Calculated properties

When CsLu7Se11 (Cmce) is measured, a = 15.849, b = 13.858, c = 19.509 Å (293 K, diffraction, on the paper's own axes). LAK gives CsLu7Se11 (Cmce) a lattice parameter a of 16.111 Å, a cell parameter along the b axis of 14.050 Å and a c of 19.754 Å.

When CsVO3 (Pbcm) is measured, a = 5.393, b = 12.249, c = 5.786 Å (diffraction, on the paper's own axes). r2SCANh gives orthorhombic CsVO₃ (cesium vanadium trioxide) (Pbcm, no. 57) a lattice parameter a of 5.455 Å, a cell parameter along the b axis of 12.291 Å and a c of 5.767 Å.

Experimentally, CsCaCl3 (Pm-3m) has a = 5.399 Å (cubic perovskite, 260 K, neutron powder diffraction). PBE+D3 predicts that cubic perovskite caesium calcium chloride (Pm3̄m, no. 221) has a lattice parameter a of 5.393 Å.

SCAN predicts that orthorhombic Al₂W₃O₁₂ (aluminium tungstate) (Pbcn, no. 60) has a lattice parameter a of 12.543 Å, a cell parameter along the b axis of 9.037 Å and a c of 9.131 Å.

When YbSe (Fm-3m) is measured, a = 5.93 Å. revPBE predicts that rock-salt YbSe (Fm-3m) has a lattice parameter a of 5.929 Å.

When ScAlO3 (Pnma) is measured, a = 5.232, b = 7.204, c = 4.937 Å (diffraction, on the paper's own axes). vdW-DF3-opt2 gives scandium orthoaluminate perovskite (Pnma, no. 62) a lattice parameter a of 5.237 Å, a cell parameter along the b axis of 7.228 Å and a c of 4.936 Å.

When BiI3 (R-3) is measured, a = 7.516 Å (BiI3 type). PBE0 predicts that rhombohedral bismuth(III) iodide has a lattice parameter a of 7.745 Å and a c of 22.991 Å.

r2SCAN+D4 predicts that jadarite (NaLiHSiB₃O₈) has a lattice parameter a of 6.713 Å, a cell parameter along the b axis of 13.750 Å, a c of 7.630 Å and a β of 124.06 °.

Experiment gives AlAs (F-43m) a = 5.661 Å (zincblende, 298 K). BLYP gives zinc-blende AlAs (F-43m) a lattice parameter a of 5.796 Å.

In experiments on Co2B (I4/mcm), a = 5.015, c = 4.22 Å (tetragonal). DFT (r2SCAN) predicts that tetragonal Co₂B (dicobalt boride) (I4/mcm, no. 140) has a lattice parameter a of 4.920 Å and a c of 4.260 Å.

When SrGe2 (P-3m1) is measured, a = 4.104, c = 5.165 Å (experimental value quoted from Evers et al.). OFR2 gives EuGe2-type strontium digermanide a lattice parameter a of 4.088 Å and a c of 5.121 Å.

Experimentally, Th3Si2 (P4/mbm) has a = 7.841, c = 4.166 Å (tetragonal). rVV10 gives tetragonal Th₃Si₂ (P4/mbm, no. 127) a lattice parameter a of 7.928 Å and a c of 4.193 Å.

Experiment gives Ag2Nb(S2)(P2S6) (Pnma) a = 12.219, b = 26.372, c = 6.752 Å (diffraction, on the paper's own axes). r2SCAN0 gives orthorhombic Ag₂Nb(S₂)(P₂S₆) (Pnma, no. 62) a lattice parameter a of 12.427 Å, a cell parameter along the b axis of 26.542 Å and a c of 6.792 Å.

Measurements on Cu3NbSe4 (P-43m) find a = 5.654 Å (powder). OFR2 gives sulvanite copper niobium selenide a lattice parameter a of 5.601 Å.

In the lab, GdN (Fm-3m) shows a = 4.999 Å (diffraction). LAK gives rocksalt gadolinium(III) nitride a lattice parameter a of 5.028 Å.

Experimentally, AgInSe2 (I-42d) has a = 6.102, c = 11.69 Å (chalcopyrite, 298 K). r2SCAN0 predicts that chalcopyrite AISe (I4̄2d, no. 122) has a lattice parameter a of 6.145 Å and a c of 11.788 Å.

Experiment gives Ru2TiSi (Fm-3m) a = 5.96 Å (L2_1, powder, XRD Rietveld refinement). r2SCAN+D4 predicts that Heusler Ru₂TiSi has a lattice parameter a of 5.948 Å.

Experiment gives SmCrO3 (Pnma) a = 3.812 Å (perovskite, cubic or pseudocubic cell, on the paper's own axes). vdW-DF2 gives orthorhombic samarium orthochromite a lattice parameter a of 5.692 Å, a cell parameter along the b axis of 7.817 Å and a c of 5.467 Å.

Experimentally, SiC (F-43m) has a = 4.36 Å (β, cubic, 300 K). rev-vdW-DF2 gives 3C-carborundum (F4̄3m, no. 216) a lattice parameter a of 4.373 Å.

In experiments on PbBrF (P4/nmm), a = 4.18, c = 7.59 Å. DFT (r2SCAN) predicts that matlockite-type lead bromide fluoride has a lattice parameter a of 4.177 Å and a c of 7.746 Å.

Experimentally, YCu2 (Imma) has a = 4.308, b = 6.891, c = 7.303 Å (diffraction, on the paper's own axes). HSE06+D3 predicts that orthorhombic YCu₂ (Imma, no. 74) has a lattice parameter a of 4.371 Å, a cell parameter along the b axis of 6.607 Å and a c of 7.031 Å.

Experimentally, LaSb (Fm-3m) has a = 6.48 Å (NaCl type (B1)). optB86b-vdW predicts that rock-salt LaSb (Fm-3m) has a lattice parameter a of 6.497 Å.

In experiments on CsGdZnTe3 (Cmcm), a = 4.416, b = 16.715, c = 11.699 Å (153 K, diffraction, on the paper's own axes). revPBE gives orthorhombic CsGdZnTe₃ (Cmcm, no. 63) a lattice parameter a of 4.534 Å, a cell parameter along the b axis of 17.808 Å and a c of 11.999 Å.

In experiments on Cs2SnBr6 (Fm-3m), a = 10.826 Å (cubic vacancy-ordered perovskite, powder XRD). DFT (PBEsol) predicts that vacancy-ordered double perovskite cesium hexabromostannate(IV) (Fm3̄m, no. 225) has a lattice parameter a of 10.805 Å.

When Th2S3 (Pnma) is measured, a = 10.99, b = 3.96, c = 10.85 Å (diffraction, on the paper's own axes). revPBE gives orthorhombic Th₂S₃ (dithorium trisulfide) (Pnma, no. 62) a lattice parameter a of 10.913 Å, a cell parameter along the b axis of 3.945 Å and a c of 11.008 Å.

r2SCAN0 predicts that orthorhombic Pd₂Al (Pnma, no. 62) has a lattice parameter a of 5.437 Å, a cell parameter along the b axis of 4.015 Å and a c of 7.773 Å.

Experiment gives Cu12Sb4S13 (I-43m) a = 10.327 Å (tetrahedrite, 298 K, X-ray diffraction). revPBE gives Cu₁₂Sb₄S₁₃ tetrahedrite a lattice parameter a of 10.500 Å.

As measured, CrPt3 (Pm-3m) has a = 3.874 Å (quoted Cr-Cr distance along the cube edge). DFT (r2SCAN) gives L12 CrPt₃ a lattice parameter a of 3.915 Å.

Measurements on KB6 (Pm-3m) find a = 4.232 Å. HSE06+D3 gives cubic KB₆ (potassium hexaboride) (Pm3̄m, no. 221) a lattice parameter a of 4.173 Å.

Experimentally, Na2O2 (P-62m) has a = 6.22, c = 4.47 Å. AM05 predicts that hexagonal Na₂O₂ (disodium peroxide) (P6̄2m, no. 189) has a lattice parameter a of 6.245 Å and a c of 4.480 Å.

Experimentally, PbCO3 (Pnma) has a = 5.182, b = 8.495, c = 6.144 Å (aragonite type, single crystal, 300 K, Pmcn setting, single-crystal XRD, on the paper's own axes). DFT (r2SCAN) predicts that aragonite-type lead(II) carbonate has a lattice parameter a of 6.107 Å, a cell parameter along the b axis of 5.190 Å and a c of 8.520 Å.

As measured, Cs2CuCl4 (Pnma) has a = 9.769, b = 7.607, c = 12.381 Å (diffraction, on the paper's own axes). BLYP gives orthorhombic Cs₂CuCl₄ (caesium tetrachlorocuprate) (Pnma, no. 62) a lattice parameter a of 10.331 Å, a cell parameter along the b axis of 8.036 Å and a c of 12.867 Å.